DFT results

1. Pt5Li4 (I4/mmm): r²SCAN volume per atom 14.4 Å³/atom
2. Hg5MgSe5Te (Pmm2): PET-OMAD-S (machine-learned potential) volume per atom 29.4 Å³/atom
3. CsCrO2 (Fd-3m): GGA-PBEsol volume per atom 19.0 Å³/atom
4. monoclinic Fe2Pd8Ni (C2/m): MACE-MPA-0 (machine-learned potential) volume per atom 14.6 Å³/atom
5. rhombohedral Ru5Co2Ni (R-3m): r²SCAN volume per atom 13.0 Å³/atom
6. hexagonal Ti2Sn (P6_3/mmc), ε_[11-20] = -1.5%, uniaxial: HSE volume per atom 17.8 Å³/atom; vs lab value: unstrained Ti2Sn (P63/mmc): volume 17.81 Å³/atom (diffraction)
7. MnTiVSe4 (Cm), spins parallel: r²SCAN volume per atom 20.7 Å³/atom
8. orthorhombic VIr2NbO8 (Cmm2): GGA-PBEsol volume per atom 10.7 Å³/atom